At the DFT (PBEsol) level, CuAgGa2O4 (P2/m) shows a volume of 11.4 Å³ per atom. At the DFT (LDA) level, As2S5 (arsenic pentasulfide) (Fdd2) shows a calculated smallest direct gap of 1.857 eV. According to HSE12, Fe6CoNi2Si3 (Imm2) has a magnetic moment of 1.42 μB per atom. According to DFT (PBEsol), VCuNi (P-6m2) has a volume of 11.5 Å³ per atom. According to hybrid DFT (HSE06), Cs2ThI4Br2 (C2/m) (remark: doubtful: it includes the strain energy of another functional's geometry) has an energy of mixing from Cs2ThI6 and Cs2ThBr6 in the P-3m1 structure of -0.722 meV/atom. According to DFT (PBEsol), Ga3AlPAs3 (Pmm2) (-1.5% uniaxial strain along [010]) has a volume of 21.9 Å³ per atom. At the hybrid DFT (HSE06) level, MgScCu4 (F-43m) (+2% uniaxial strain along [111]) shows a calculated band gap of 0.00 eV. According to WC, KNa2P (R3m) (remark: doubtful: the gap is so narrow that the bands may be crossed or inverted) has a calculated smallest direct gap of 0.111 eV. According to DFT (r2SCAN), SrIn2SnO6 (R3) (remark: doubtful) has a hole mass (harmonic mean over directions) of 3.525 m_e. At the AM05 level, InGeSb2 (R-3m) (remark: without LO-TO splitting) shows a highest zone-center phonon of 136 cm⁻¹. At the DFT (r2SCAN) level, Sc2O3 (R-3) (on the lattice of In2O3) shows a calculated band gap of 4.33 eV. In experiments on unstrained Sc2O3 (bixbyite, Ia-3), the band gap is 6.3 eV. At the MACE-MPA-0 (machine-learned potential) level, CsRb5Au2Br4 (C2/m) shows a transverse speed of sound in a polycrystal of 1.246 km/s and an elastic Debye temperature of 117.5 K. At the hybrid DFT (HSE06) level, NiPt2Fe (P4/mmm) shows a volume of 13.8 Å³ per atom. At the WC level, VRh2Ni (P4/mmm) (on the lattice of TiRh2Ni) shows a calculated band gap of 0.00 eV. According to hybrid DFT (HSE06), La6Cu3Ni (Amm2) has a volume of 27.3 Å³ per atom. At the DFT (LDA) level, Pb3MgSnS5 (R3m) (remark: doubtful: it includes the strain energy of another functional's geometry) shows a formation energy of -0.74 eV per atom. At the DFT (r2SCAN) level, rock-salt hafnium nitride (Fm-3m) (+2% biaxial strain in the (111) plane) shows a resistivity from phonons at 300 K (in the basal plane) of 17.62 μΩ cm, a resistivity from phonons at 300 K (along c) of 17.73 μΩ cm, an electron-phonon coupling constant λ of 1.015 and an electrons' mean free path at 300 K of 3.980 nm. In experiments on unstrained HfN (cubic, Fm-3m), the resistivity is 33 μΩ cm (298 K). According to PBEsol on HSE06 bands+SOC, Al2AsSb (P3m1) has a hole mobility at 300 K (in the basal plane) of 909.6 cm²/(V s), a hole mobility at 300 K (along c) of 174.2 cm²/(V s), a hole mobility at 300 K (in the strained plane, on average) of 909.6 cm²/(V s) and a hole mobility at 300 K (normal to the strained plane) of 174.2 cm²/(V s). At the DFT (r2SCAN) level, PNO (P32) shows a lattice constant a of 4.706 Å, a lattice constant c of 5.219 Å, a density of 3.035 g/cm³ and a mean distance to the nearest neighbour of 1.563 Å. According to rev-vdW-DF2, Hf3NbAl2 (C2/m) has a density of states within about 0.4 eV of the Fermi level of 0.806 states/eV per atom. According to MACE-MPA-0 (machine-learned potential), ordered Ba0.5Sr0.5O2 (Pmmn) (2 + 2 superlattice) has a formation energy of -2.02 eV per atom. According to SCAN, ordered Sn0.25Si0.25Ge0.5 (P-4m2) (-0.75% biaxial strain in the (001) plane) has an energy relative to the unstrained cell of 1.125 meV/atom and a mean in-plane stress, positive in tension of -0.959 GPa. At the r²SCAN+SOC level, VAu4 (C2/m) shows a density of states within about 0.4 eV of the Fermi level of 0.493 states/eV per atom, a largest spin moment on one atom of 2.252 μB and a largest orbital moment on one atom, in size of 0.033 μB. Experimentally, VAu4 (I4/m) has an ordered moment of 1 μB (for V, pulsed-field magnetization). At the DFT (PBEsol) level, AgCuZnSiSe4 (I-4) (-0.5% biaxial strain in the (100) plane) (remark: without LO-TO splitting) shows a highest zone-center phonon of 392 cm⁻¹.